With HSE06+D3, we obtain for W3S2Se2Te2 (space group P3m1) (at 0.5 GPa) a theoretical band gap of 1.08 eV. With DD-RSH-CAM, we obtain for C7H6N4Te (space group P-1) a theoretical band gap of 3.78 eV. With evGW0@r2SCAN, we obtain for tetragonal calcium titanium oxide perovskite (+0.75% uniaxial strain along [110]) a theoretical band gap of 4.39 eV. In experiments on unstrained CaTiO3 (perovskite, Pnma), the band gap is 3.5 eV (approximate). With HSE06, we obtain for KIrO2 (space group P-3m1) a theoretical band gap of 3.29 eV. With rev-vdW-DF2, we obtain for GaS (space group R-3m) (+1.2% uniaxial strain along [11-20]) a theoretical band gap of 1.27 eV. Measurements on GaS (3-layer polytype, R-3m) find a band gap of 2.55 eV (film, room-temperature photoluminescence). Calculations on Ti2CoNiSi4 (space group Pm) with HSE06 yield a theoretical band gap of 0.00 eV. Calculations on Pb6S2SeTe3 (space group Pmmm) (+1.5% biaxial strain in the (001) plane) with r2SCAN yield a theoretical band gap of 0.23 eV. With PBEsol, we obtain for Co7Al (space group Fm-3m) a theoretical band gap of 0.00 eV. Calculations on In2AlGaSe6 (space group R3m) (+1.5% uniaxial strain along [11-20], other dimensions held) with HSE06+D3(BJ) yield a theoretical band gap of 1.34 eV. With LDA, we obtain for NbMoSe4 (space group P-3m1) (-2% uniaxial strain along [11-20]) a theoretical band gap of 0.00 eV. With r2SCAN, we obtain for Au7Co (space group Fm-3m) (remark: not the ground state) a theoretical band gap of 0.00 eV. With HSE06, we obtain for Hf2Cr (space group C2/m) a theoretical band gap of 0.00 eV. Calculations on KZnCoH6 (space group P312) with SCAN0 yield a theoretical band gap of 4.30 eV. With rMS-RPBEl, we obtain for ZrPb2 (space group Fddd) a theoretical band gap of 0.00 eV. Calculations on VAu4 (space group C2/m) (-0.8% biaxial strain in the (001) plane) with r2SCAN yield a theoretical band gap of 0.00 eV. Calculations on BaPbHgO2Br2 (space group Cm) with HSE06 yield a theoretical band gap of 3.89 eV. Calculations on TiZr2S5Se (space group Cm) with PBE0 yield a theoretical band gap of 1.81 eV. Calculations on Pb2Zn3S5 (space group R3m) (at 3 GPa) with HSE06 yield a theoretical band gap of 1.15 eV. Calculations on L12 Fe3Ga (+1.5% uniaxial strain along [111]) with HSE06 yield a theoretical band gap of 0.00 eV. Calculations on K2PbCd2Te4 (space group C2/m) with LDA yield a theoretical band gap of 0.99 eV. With SCAN, we obtain for Mg2CdSnO4 (space group Imm2) a theoretical band gap of 1.11 eV. Calculations on C2N2Se (space group Cmce) (at 2 GPa) with HISS yield a theoretical band gap of 5.10 eV. Calculations on AuIF6 (space group Immm) with HSE06 yield a theoretical band gap of 1.58 eV. With HSE06, we obtain for diindium tritelluride (space group I41md) a theoretical band gap of 1.94 eV. When In2Te3 (F-43m) is measured, the band gap is 1.2 eV. Calculations on PbMg4Se2Te3 (space group I-4m2) with HSE06 yield a theoretical band gap of 1.94 eV. Calculations on selenium(IV) oxide (space group Cc) with LAK yield a theoretical band gap of 3.77 eV. Calculations on VRuGa (space group P63/mmc) (on the lattice of VNiGa) with HSE06 yield a theoretical band gap of 0.00 eV. Calculations on Y2SiCrO8 (space group I-4) (at 6 GPa) with revPBE0 yield a theoretical band gap of 2.80 eV. With HSE06, we obtain for Zr6CSb (space group R-3) a theoretical band gap of 0.00 eV. Calculations on Ti6IrBi (space group Pm-3) (at 1.5 GPa) with HSE06 yield a theoretical band gap of 0.00 eV. With HSE06, we obtain for Tl3ClBr2 (space group P-3m1) a theoretical band gap of 3.06 eV. With N12-SX, we obtain for Ge3S2Te4 (space group P3m1) (at 3 GPa) a theoretical band gap of 0.00 eV.